## orthorhombic Ge3Si5 (Cmm2, orthorhombic), uniaxially strained by -1.6% along [010]
GGA-PBEsol results
remark: without LO-TO splitting
top optical phonon: 484 cm⁻¹

## rhombohedral LiHF2 (R-3m, rhombohedral)
r²SCAN results
remark: without LO-TO splitting
top optical phonon: 1536 cm⁻¹

## tetragonal Sr2PbTiO6 (I4/m, tetragonal)
GGA-PBEsol results
remark: without LO-TO splitting
top optical phonon: 731 cm⁻¹

## rhombohedral YScO3 (R3c, rhombohedral), lattice fixed to that of YLuO3
GGA-PBEsol results
remark: without LO-TO splitting
top optical phonon: 560 cm⁻¹

## hexagonal MoP, biaxial ε∥ = -1%, (10-10) plane
PET-OMAD-S (machine-learned potential) results
remark: without LO-TO splitting
top optical phonon: 410 cm⁻¹
measured: unstrained MoP (P-6m2): highest zone-centre phonon 409 cm⁻¹ (single crystal, Raman at room temperature)

## RbMgBO3 (P63/mmc)
r2SCAN+rVV10 results
remark: without LO-TO splitting
top optical phonon: 1133 cm⁻¹

## tetragonal Au2ZnSnS4 (I-42m, tetragonal)
PET-OMat-S (machine-learned potential) results
remark: without LO-TO splitting
top optical phonon: 288 cm⁻¹

## HgZn3S3Se (P3m1)
Stillinger-Weber (force field) results
remark: without LO-TO splitting
top optical phonon: 453 cm⁻¹

## Zr4CAs4 (I4/mmm), -3.6% biaxial strain in the (001) plane, other dimensions held
GGA-PBEsol results
remark: without LO-TO splitting
top optical phonon: 478 cm⁻¹

## hexagonal Pt6SnSi2 (P-62m, hexagonal)
PET-OMAD-S (machine-learned potential) results
remark: without LO-TO splitting
top optical phonon: 372 cm⁻¹

## trigonal GeBi3SbTe7 (P3m1, trigonal)
rVV10 results
remark: without LO-TO splitting
top optical phonon: 151 cm⁻¹

## NiCuIn4 (I422)
GGA-PBE results
remark: without LO-TO splitting
top optical phonon: 204 cm⁻¹

## trigonal MgCdZnO3 (P3m1, trigonal), biaxial ε∥ = +1%, (0001) plane
GGA-PBEsol results
remark: without LO-TO splitting
top optical phonon: 598 cm⁻¹

## trigonal Ti3Zr3C4 (P3m1, trigonal)
MACE-MPA-0 (machine-learned potential) results
remark: without LO-TO splitting
top optical phonon: 584 cm⁻¹

## RbAgS (P4/nmm)
GGA-PBEsol results
remark: without LO-TO splitting
top optical phonon: 221 cm⁻¹

## LaBiLu2O6 (P-3m1)
GGA-PBE results
remark: without LO-TO splitting
top optical phonon: 567 cm⁻¹

## rhombohedral Pb2SSe (R-3m, rhombohedral), at a pressure of 1.5 GPa
GGA-PBE results
remark: without LO-TO splitting
top optical phonon: 188 cm⁻¹

## cubic TiS2 (Fd-3m, cubic), at a pressure of 6 GPa
PET-OMAD-S (machine-learned potential) results
remark: without LO-TO splitting
top optical phonon: 394 cm⁻¹

## tetragonal BiOBr, biaxial ε∥ = +0.8%, (001) plane
PBE+D3(BJ) results
remark: without LO-TO splitting
top optical phonon: 444 cm⁻¹

## AuCu3-type ScIn3 (Pm-3m, cubic), uniaxially strained by -2.4% along [111]
GGA-PBEsol results
remark: without LO-TO splitting
top optical phonon: 203 cm⁻¹

## orthorhombic Ti2SiGe (Pmmm, orthorhombic)
GGA-PBE results
remark: without LO-TO splitting
top optical phonon: 354 cm⁻¹

## AgCrTe2 (P-3m1)
PET-OMat-S (machine-learned potential) results
remark: without LO-TO splitting
top optical phonon: 186 cm⁻¹

## BaAl2Te4 (I422)
rev-vdW-DF2 results
remark: without LO-TO splitting
top optical phonon: 345 cm⁻¹

## tetragonal SrHCl (P4/nmm, tetragonal)
RPBE results
remark: without LO-TO splitting
top optical phonon: 903 cm⁻¹